Simulation summary

| compound | space group | system | method | remark | result | measured |
|---|---|---|---|---|---|---|
| ZrSe$_{2}$ (zirconium diselenide) | P6$_{3}$/mmc, hexagonal | - | r²SCAN+D3(BJ) | - | relative energy E$_{rel}$ (reference: R$\bar{3}$m structure) 159.0 meV per atom | - |
| ReMo3S4Se2Te2 | P3m1 | - | optB88-vdW | - | D(E) averaged from about 0.4 eV below to about 0.4 eV above E$_{F}$ 0.308 states/eV per atom | - |
| NiWO$_{4}$ (nickel tungstate) | P2/c, monoclinic | +1.5% isotropic strain within the (010) plane | MACE-MPA-0 (machine-learned potential) | not the ground state | frequency of the lowest Γ-point optical mode (negative values denote imaginary frequencies) 102.3 cm-1 | - |
| InAl$_{4}$SbAs$_{4}$ | R3m, rhombohedral | -1% isotropic strain within the (11$\bar{2}$0) plane | HSE06 hybrid DFT | without LO-TO splitting | highest optical phonon frequency at Γ 389 cm-1 | - |
| SiH$_{3}$Cl (monochlorosilane) | Cmc2$_{1}$, orthorhombic | P = 4 GPa | HSE06+D3 | - | lattice parameter along the a axis 6.406 Å; lattice parameter b 5.104 Å; cell parameter along the c axis 7.724 Å; ρ$_{calc}$ 1.751 g/cm³; average nearest-neighbour interatomic distance 1.585 Å | - |
| CdNi$_{2}$Si$_{2}$ | I4/mmm, tetragonal | - | HISS | - | D(E) averaged from about 0.2 eV below to about 0.2 eV above E$_{F}$ 0.354 states/eV per atom | - |
| GaTaO$_{4}$ (gallium tantalate) | F$\bar{4}$3m, cubic | - | MS-B86bl | doubtful | m$_{h}$* (harmonic average over directions) 3.711 m0 | - |
| ScHfRuNi | F-43m | - | GGA-PBEsol | - | ΔE$_{f}$ -0.6 eV/atom | - |
| Y$_{2}$Pd$_{4}$SnSi$_{3}$ | Amm2, orthorhombic | - | HSE06 hybrid DFT | - | V/N 18 Å³ per atom | - |
| Fe$_{2}$CoPd$_{3}$ | P2/m, monoclinic | - | HSE12s | - | D(E) averaged from about 0.2 eV below to about 0.2 eV above E$_{F}$ 0.262 states/eV per atom; spin polarisation near the Fermi level -29.97 %; maximum atom-resolved spin moment 3.682 Bohr magnetons | - |
| CaO | F-43m | - | HSE12s | - | calculated E$_{g}$ (direct) 5.577 eV | CaO (phase not stated): smallest direct gap = 6.93 eV (85 K, from exciton states) |
| PrMnSi | P4/nmm | on the lattice of PrRhSi | HSE06 hybrid DFT | - | calculated band-gap energy 0.0 eV | - |
| SrLaZnNbO$_{6}$ | P1, triclinic | - | HSE06 hybrid DFT | doubtful | CBM effective mass 2.03 m0 | - |
| Mg$_{2}$Zn$_{3}$Se$_{2}$Te$_{3}$ | R3m, rhombohedral | - | MGGAC | - | m$_{h}$* (harmonic average over directions) 0.387 m0 | - |
| CeCuAl$_{3}$ | Fmm2, orthorhombic | - | HISS | - | D(E) averaged from about 0.4 eV below to about 0.4 eV above E$_{F}$ 0.224 states/eV per atom; spin polarisation near the Fermi level -1.45 %; maximum atom-resolved spin moment 0.997 Bohr magnetons | CeCuAl3 (I4mm): ordered moment = 0.28 μB (for Ce, the largest in an amplitude-modulated structure, below 2.7 K, by neutron diffraction, on a single crystal) |
| CsIF | I4/mmm, tetragonal | - | GGA-PBEsol | - | CBM effective mass 0.85 m0 | - |